Computed values

Calculations on TiReFeIr (P4mm, tetragonal) with GGA-PBEsol yield a total magnetic moment per atom of 0.4 μB per atom.
With HSE06 hybrid DFT, we obtain for manganese selenide (R-3m, rhombohedral) (under biaxial strain of +2% in the (0001) plane, other dimensions fixed) a total magnetic moment per atom of 0.0 μB per atom.
Calculations on LiCrMn3O8 (P-1, triclinic) with r2SCAN meta-GGA yield a total magnetic moment per atom of 0.0 μB per atom.
With PBE+D3(BJ), we obtain for W3ReSe8 (P-6m2) (+1.6% uniaxial strain along [11-20], other dimensions held) a total magnetic moment per atom of 0.1 μB per atom.
With PBE+U, we obtain for Ni3Mn2O7 (Cmc21, orthorhombic) a total magnetic moment per atom of 0.8 μB per atom.
Calculations on FeCoB2 (Pmn21, orthorhombic) (shear strain of +1.2% between the [001] and [100] directions) with GGA-PBE yield a total magnetic moment per atom of 0.3 μB per atom.
Calculations on NaLiV2Se4 (P2/m, monoclinic) with GGA-PBEsol yield a total magnetic moment per atom of 0.5 μB per atom.
Calculations on Ti3TaO8 (Immm, orthorhombic) with GGA-PBE yield a total magnetic moment per atom of 0.1 μB per atom.
Calculations on FeCoPd (Pmm2, orthorhombic) with GGA-PBE yield a total magnetic moment per atom of 1.6 μB per atom.
With GGA-PBEsol, we obtain for Sr2CuTeO6 (I4/m) a total magnetic moment per atom of 0.1 μB per atom.
With GGA-PBEsol, we obtain for CdMnSe2 (C2/m, monoclinic) ((010)-plane biaxial strain: +1%) a total magnetic moment per atom of 0.0 μB per atom.
Calculations on a 2D sheet of NiSnO2Cl2 (uniaxial strain of +1.5% parallel to the shortest primitive vector) with rSCAN yield a total magnetic moment per atom of 0.3 μB per atom.
Calculations on Pd2CoNi (P-6m2, hexagonal) (cell parameters taken from Fe2CoNi) with GGA-PBEsol (remark: doubtful) yield a total magnetic moment per atom of 0.7 μB per atom.
With GGA-PBEsol, we obtain for HfMn3Fe3Ge6 (P2, monoclinic) (uniaxial [100] strain of +2%, laterally clamped) a total magnetic moment per atom of 0.8 μB per atom.
Calculations on calcite-type vanadium borate ((0001)-plane biaxial strain: +2.4%) with GGA-PBE yield a total magnetic moment per atom of 0.4 μB per atom. As measured, unstrained VBO3 (R-3c) has a saturation moment per atom of 0.362 μB (single crystal, static magnetisation).
Calculations on TiCo (Pm-3m) (+1.5% biaxial strain in the (001) plane, other dimensions held) with GGA-PBEsol yield a total magnetic moment per atom of 0.4 μB per atom.
Calculations on Mn3WSb4 (P2/m) with SCAN yield a total magnetic moment per atom of 1.2 μB per atom.
With GGA-PBE, we obtain for LaFe3Si2 (P6/mmm, hexagonal) (ferromagnetic) a total magnetic moment per atom of 0.6 μB per atom.
Calculations on Mg2CeLa (Fm-3m, cubic) with GGA-PBEsol yield a total magnetic moment per atom of 0.2 μB per atom.
With vdW-DF-cx, we obtain for CoCu2 (I4/mmm, tetragonal) a total magnetic moment per atom of 0.5 μB per atom.
Calculations on CoPtPdNi (Pmmm, orthorhombic) with r2SCAN meta-GGA yield a total magnetic moment per atom of 1.0 μB per atom.
Calculations on Co2PtNi2 (R3m, rhombohedral) ((0001)-plane biaxial strain: +2.4%) with LDA (VWN) yield a total magnetic moment per atom of 1.0 μB per atom.
Calculations on Cs2MnV4O13 (I4mm, tetragonal) with r2SCAN meta-GGA yield a total magnetic moment per atom of 0.1 μB per atom.
Calculations on NaCaNi2F7 (Imma) with r2SCAN meta-GGA yield a total magnetic moment per atom of 0.0 μB per atom.
Calculations on Mn3Fe9Co4 (Pmmm, orthorhombic) with GGA-PBEsol yield a total magnetic moment per atom of 2.1 μB per atom.
Calculations on FeNbS4 (P2/m, monoclinic) with rev-vdW-DF2 yield a total magnetic moment per atom of 0.2 μB per atom.
Calculations on B2 nickel monoaluminide (cell parameters taken from RuAl) with GGA-PBE yield a total magnetic moment per atom of 0.0 μB per atom.
Calculations on K2Co2Zn4O7 (Pnnm) with r2SCAN meta-GGA yield a total magnetic moment per atom of 0.0 μB per atom.
With r2SCAN meta-GGA, we obtain for Cr4OS3Cl4 (Pmm2, orthorhombic) a total magnetic moment per atom of 1.0 μB per atom.
With GGA-PBE, we obtain for VNiAs (Pnma, orthorhombic) a total magnetic moment per atom of 0.0 μB per atom.
Calculations on NaNiTe2 (C2/c) with LAK yield a total magnetic moment per atom of 0.2 μB per atom.
Calculations on LiVF3 (R-3, rhombohedral) ((0001)-plane biaxial strain: -0.5%) with GGA-PBEsol yield a total magnetic moment per atom of 0.0 μB per atom.